Simulation summary

DFT (PBEsol) run on Rb₂SCl₆ (Fm3̄m, no. 225), ε_[111] = +0.5%, uniaxial finished: theoretical energy band gap = 2.10 eV
r2SCAN meta-GGA run on LaNbSe₄ (I4₁/a, no. 88) finished: theoretical energy band gap = 1.07 eV
B3LYP run on Hg3Zn2Se5 (Imm2) finished: theoretical energy band gap = 0.82 eV
DFT-LDA run on Au₂CaSiSe₂Te₂ (C2, no. 5) (remark: doubtful: the cell's symmetry or starting geometry may have kept it from a lower structure) finished: theoretical energy band gap = 0.18 eV
DFT (PBEsol) run on BaSiN2 (I-42d), +0.8% biaxial strain in the (110) plane finished: theoretical energy band gap = 2.18 eV; vs lab value: unstrained BaSiN2 (Cmce): band gap 4.1 eV (powder, diffuse reflectance)
GLLB-SC run on KAs₄O₆Br (P6/mmm, no. 191) finished: theoretical energy band gap = 5.30 eV
LDA (VWN) run on HfRuRhGa (F4̄3m, no. 216), (001)-plane biaxial strain: +3% finished: theoretical energy band gap = 0.00 eV
GW (G₀W₀@r2SCAN) run on ZnSiN2 (I-42d), at 10 GPa finished: theoretical energy band gap = 4.87 eV
M06-SX run on PdO₂ (P6₃mc, no. 186) finished: theoretical energy band gap = 3.08 eV
DFT (PBEsol) run on cubic RbBH₄ (F4̄3m, no. 216) finished: theoretical energy band gap = 5.84 eV
r2SCAN+D3(BJ) run on ordered Hf₀.₇₅Zr₀.₂₅O₂ (P1, no. 1) finished: theoretical energy band gap = 4.42 eV
HSE06 hybrid DFT run on MnZnSi (I4/mmm, no. 139) finished: theoretical energy band gap = 0.00 eV